## Fe1 Mn1 S1 Se1 (R3m), biaxially strained by +1.2% in the (10-10) plane
MACE-MPA-0 (machine-learned potential) results
atomic volume: 17.7 A^3/atom

## S1 Se1 Sn1, 2D sheet, uniaxial strain of +1.5% in the sheet plane, transverse to the shortest primitive vector
PBE results
remark: doubtful
VBM depth below vacuum: 6.42 eV

## MgZnGe2O6 (R3)
PBE results
ΔH_f: -1.83 eV per atom

## In2 P1 Sb1 (R-3m)
PET-OMat-S (machine-learned potential) results
ΔH_f: 0.02 eV per atom

## Re1 S3 Ta1 Te1 (P3m1)
SCAN results
remark: doubtful: it includes the strain energy of another functional's geometry
ΔH_f: -0.45 eV per atom

## Ge1 Si3 (P2₁/m), P = 4.5 GPa
r²SCAN results
atomic volume: 19.9 A^3/atom

## MgZnTe₂ (magnesium zinc telluride) (P3m1), biaxially strained by +4.5% in the (11-20) plane
PBEsol results
strain-induced change in total energy: 27.51 meV/atom
mean in-plane normal stress in the tension-positive convention: 3.173 GPa

## Ti-Mo compound TiMo₅ (P4/mmm), +1% axial strain in the [100] direction
CHGNet 0.3.0 (machine-learned potential) results
atomic volume: 15.9 A^3/atom

## Ga₂AlSb₃ (gallium aluminum antimonide) (Imm2), P = 1.5 GPa
PBE results
lowest q = 0 optical phonon frequency ν_opt (minus sign if imaginary): 51.23 cm^-1

## CsPbCl₂Br perovskite (P4/mmm), -1% axial strain in the [100] direction
PBEsol results
electron effective mass: 0.20 m_e

## cubic LaAlO₃, biaxially strained by +2.25% in the (001) plane
LDA results
lowest q = 0 optical phonon frequency ν_opt (minus sign if imaginary): 129.0 cm^-1

## F2 K4 Se2 Sr1 (P4/mmm), +1.2% axial strain in the [001] direction
PBE0@PBE results
calculated band-gap energy: 2.86 eV

## Mn₄InAlB₄ (manganese indium aluminum boride) (Cmmm), ferromagnetic order
r²SCAN results
density of states N(E) averaged over approximately E_F ± 0.4 eV: 0.632 states/eV per atom
spin polarization ratio near the Fermi energy: -17.25 %
maximum atom-resolved spin moment: 1.711 μB

## Sm-Co-Al compound Sm₅Co₂Al₄ (Pbam)
PBE results
atomic volume: 22.5 A^3/atom

## O3 Si1 Zn1 (Imm2), biaxially strained by +2% in the (010) plane, cell otherwise fixed
PBEsol+D3 results
directionally averaged hole effective mass (harmonic mean): 0.939 m_e

## tetragonal ZrOS (P4/nmm), -1.2% biaxial strain in the (110) plane
LDA results
calculated band-gap energy: 0.67 eV

## wurtzite InSb, +0.8% axial strain in the [1-100] direction
SevenNet-0 (machine-learned potential) results
atomic volume: 36.6 A^3/atom
experiment: unstrained InSb (F-43m): volume = 33.98 Å³/atom (diffraction)

## Cd3 S1 Te5 Zn3 (Pmmm)
r²SCAN results
remark: doubtful
density of states N(E) averaged over approximately E_F ± 0.4 eV: 0.248 states/eV per atom

## SnSe (tin selenide), 2D sheet, lattice fixed to that of GeSe
HSE06 results
CBM depth below vacuum: 2.94 eV

## KCl (potassium chloride)
SevenNet-0 (machine-learned potential) results
G_Hill: 6.63 GPa
Hill-averaged Young's modulus: 17.05 GPa
second-order elastic constant C11: 32.33 GPa
second-order elastic constant C12: 3.66 GPa
second-order elastic constant C44: 3.73 GPa
ν_H: 0.285
experiment: shear modulus = 9.47 GPa (rock salt, single crystal, 297 K, Hill average of single-crystal elastic constants, resonance), Young's modulus = 24 GPa (298 K, forged single crystal), C11 = 39.8 GPa (rock-salt, single crystal, 293 K), C12 = 7.1 GPa (NaCl type, single crystal, 298 K), C44 = 6.31 GPa (cubic, single crystal, 298 K), Poisson's ratio = 0.27 (sylvite, isotropic polycrystal average)

## S1 Se3 Sn2 (P-3m1), P = 1 GPa
r2SCAN+D3(BJ) results
calculated E_g (direct): 1.269 eV

## tetragonal Mo₂B, biaxially strained by -2% in the (001) plane
PBEsol results
density of states N(E) averaged over approximately E_F ± 0.2 eV: 0.664 states/eV per atom
strain-induced change in total energy: 16.40 meV/atom
mean in-plane normal stress in the tension-positive convention: -10.84 GPa

## La2CoAlO6 (P4/mmm), at 5 GPa
MACE-MPA-0 (machine-learned potential) results
atomic volume: 11.0 A^3/atom

## TiSi3O8 (C2/m), on the lattice of GeSi3O8
PBEsol results
static ε_r: 23.1